Heusler Co2MnSi | PBE+D2 | magnetization M: 1.25 μ_B/atom [measured: saturation moment per atom = 1.225 μB]
tetragonal SrPbZrNbO6 (P4mm, #99), at 5 GPa | r²SCAN | volume per atom: 13.5 Å^3/atom
trigonal PbSi7C8 (P3m1, #156), at 10 GPa | PET-OMat-S (machine-learned potential) | frequency of the lowest Γ-point optical mode (negative values denote imaginary frequencies): 56.39 1/cm
monoclinic InGaN2 (Cm, #8), +1.5% uniaxial strain along [010] | HSE06@PBE | calculated energy gap: 1.34 eV [measured: In0.5Ga0.5N (alloy, wurtzite, P63mc): band gap = 1.75 eV (film, 295 K, optical absorption)]
Cd3Hg2S2Te3 (Cm), -3% biaxial strain in the (001) plane | PBE+D3(BJ) | volume per atom: 30.5 Å^3/atom
arsenic(III) iodide, two-dimensional crystal | HSE06 | calculated direct band gap: 2.944 eV
hexagonal Cr3Ga3Al6Si (P63/mmc, #194) | PBE | magnetization M: 0.00 μ_B/atom
AlB2 (P6/mmm), +2.25% biaxial strain in the (10-10) plane | rSCAN | strain-induced change in total energy: 12.00 meV/atom | average in-plane stress (tensile positive): 9.777 GPa
monoclinic Zn8S2Se3Te3 (Pm, #6), -1.5% biaxial strain in the (001) plane | CHGNet 0.3.0+D3(BJ) (machine-learned potential) | strain-induced change in total energy: 2.299 meV/atom | average in-plane stress (tensile positive): -1.084 GPa
monoclinic Hf2Zr3Ti3N8 (P2/m, #10) | vdW-DF-cx | formation enthalpy: -2.16 eV/atom
Hg3GaN (Pm-3m) | r²SCAN | DOS within ~0.2 eV of EF: 0.519 states/eV per atom
orthorhombic GeTi2O6 (C222, #21) | HSE06 | calculated energy gap: 5.24 eV